First-principles data

Compound & Space group & Case & Theory & Result & measured \\
\hline
ScSbO$_{4}$ & No. 13 & - & r2SCAN+rVV10 & density ρ 5.44 g/cm3; signed distance to the hull of all other phases (positive above) 9 meV per atom; atomization energy per atom 5.69 eV/atom & - \\
Zr$_{6}$CoAl$_{2}$ intermetallic & No. 189 & - & r²SCAN & E$_{form}$ -0.3 eV/atom & - \\
MgHg$_{3}$Se$_{4}$ (magnesium mercury selenide) & No. 215 & (100) facet & r2SCAN+rVV10 & surface energy per unit area 0.3 J/m^2 & - \\
Pd$_{6}$Ge$_{2}$Te & No. 189 & (10$\bar{1}$1) facet & r²SCAN & H$_{2}$ adsorption energy ΔE$_{ads}$ in the molecular state from r2SCAN -0.29 eV & - \\
AlB2-type MnB2 & P6/mmm & - & r²SCAN & maximum local magnetic moment 2.90 μ_B; μ$_{0M}$ 0.00 T; abs(P(E$_{F}$)) 0.00 %; energy of the lowest non-ferromagnetic order relative to the ferromagnetic state -212 meV per magnetic atom & ordered moment 2.6 μB (powder, for Mn, neutron diffraction), saturation moment per atom 0.0833 μB (AlB2 type, bulk magnetic measurements) \\
Hf$_{3}$SnO$_{8}$ (hafnium tin oxide) & No. 47 & - & r²SCAN & density ρ 8.69 g/cm3; signed distance to the hull of all other phases (positive above) 33 meV per atom; atomization energy per atom 7.04 eV/atom & - \\
KY$_{2}$InSe$_{4}$ (potassium yttrium indium selenide) & No. 10 & - & r2SCAN+rVV10 & K$_{0}$ 43 GPa & - \\
ZnGa2Se2S2 & C2 & - & the study of doping limits (r2SCAN+rVV10, against HSE06's band edges) & p-type doping limit relative to the valence band maximum 1.04 eV; n-type Fermi-level pinning position below the conduction band edge 0.81 eV; lesser of the p-type doping limit above E$_{V}$ and the n-type doping limit below E$_{C}$ 0.81 eV & - \\
KGe2(AsO4)3 & R-3 & (01-12) surface & GGA-PBEsol & surface energy per unit area 0.6 J/m^2 & - \\
layered perovskite Sr$_{2}$TiO$_{4}$ & - & - & r²SCAN & ε$_{elec}$ from r2SCAN 4.54 & electronic permittivity 4.5 (powder, infrared reflectivity fit) \\
MgZn$_{3}$O$_{4}$ (magnesium zinc oxide) & No. 8 & - & r²SCAN & magnetic moment per atom 0.0 Bohr magnetons per atom & - \\
LiInO$_{2}$ (lithium indium oxide) & No. 166 & - & r²SCAN & density ρ 5.86 g/cm3; signed distance to the hull of all other phases (positive above) 19 meV per atom; atomization energy per atom 4.35 eV/atom & - \\
Ti$_{6}$GaC$_{5}$Sb & No. 156 & face: (0 1 5) & GGA-PBEsol & proportion of the equilibrium crystal habit covered by {015} faces 33 % & - \\
Ba$_{2}$Sc$_{6}$Te$_{9}$ (barium scandium telluride) & No. 189 & - & r²SCAN & K$_{0}$ 42 GPa & - \\
Ti$_{2}$Be$_{3}$Ga intermetallic & No. 194 & (10$\bar{1}$2) facet & r²SCAN & surface energy per unit area 2.3 J/m^2 & - \\
MgZnO$_{2}$ (magnesium zinc oxide) & No. 59 & - & r²SCAN & cell volume per atom 10 Å³/atom & - \\